Calculated properties

BiS2 (No. 12), +1.6% uniaxial strain along [001] / GW (G0W0@r2SCAN) / calculated band gap: 1.65 eV; vs measured: unstrained BiS2 (C2/m): optical gap = 1.1 eV (at an unstated temperature, by UV-Vis-NIR spectroscopy)
Te (P3121), +5.4% shear strain between [11-20] and [1-100] / r²SCAN / calculated band gap: 0.45 eV; vs measured: unstrained Te (P3121): band gap = 0.33 eV (298 K)
MgZn6S7 (No. 160) / HSE06 / calculated band gap: 3.44 eV
C5BCl2MnO5 (No. 43) / optB88-vdW / calculated band gap: 3.54 eV
LaNiRuGe2 (No. 119) / HSE06 / calculated band gap: 0.00 eV
rhombohedral USrO4 / HSE06 / calculated band gap: 3.57 eV
W3S2Se2Te2 (No. 156), P3m1 order with 4% unlike pairs / GW (G0W0@r2SCAN) / calculated band gap: 0.68 eV
wurtzite SiGe (P63mc) / LDA / calculated band gap: 0.32 eV; vs measured: Si0.5Ge0.5 (alloy, amorphous): optical gap = 1.43 eV (film, hydrogenated a-Si,Ge:H, about 50 at.% Ge, magnetron sputtered, Tauc plot)